Simulation summary

WZrC2 [P3m1, No. 156]
functional: MACE-MPA-0 (machine-learned potential)
Hill-averaged shear modulus GH: 25.21 GPa
Young's modulus (Voigt–Reuss–Hill average): 72.46 GPa
elastic tensor component C11: 249.2 GPa
elastic tensor component C12: 238.7 GPa
elastic tensor component C13: 140.8 GPa
elastic tensor component C33: 227.5 GPa

Cu [Fm-3m]
functional: EAM (force field)
Hill-averaged shear modulus GH: 46.16 GPa
Young's modulus (Voigt–Reuss–Hill average): 124.7 GPa
elastic tensor component C11: 167.4 GPa
elastic tensor component C12: 124.5 GPa
elastic tensor component C44: 76.58 GPa
νH: 0.350
experimental value: shear modulus 48 GPa (polycrystal, 293 K), Young's modulus 130 GPa (soft), C11 168 GPa (fcc, single crystal, 298 K), C12 121.4 GPa (cubic, single crystal, 298 K), C44 75.3 GPa, Poisson's ratio 0.36 (>99.95% purity)

InB3N4 [P-43m, No. 215]
functional: MACE-MPA-0 (machine-learned potential)
Hill-averaged shear modulus GH: 99.16 GPa
Young's modulus (Voigt–Reuss–Hill average): 260.0 GPa
elastic tensor component C11: 369.3 GPa
elastic tensor component C12: 159.6 GPa
elastic tensor component C44: 95.55 GPa
νH: 0.311

Li4FeF7 [F-43m, No. 216]
functional: DFT (PBE)
Hill-averaged shear modulus GH: 16.87 GPa
Young's modulus (Voigt–Reuss–Hill average): 45.91 GPa
elastic tensor component C11: 66.92 GPa
elastic tensor component C12: 49.06 GPa
elastic tensor component C44: 25.78 GPa
largest atomic spin magnetic moment: 4.188 μB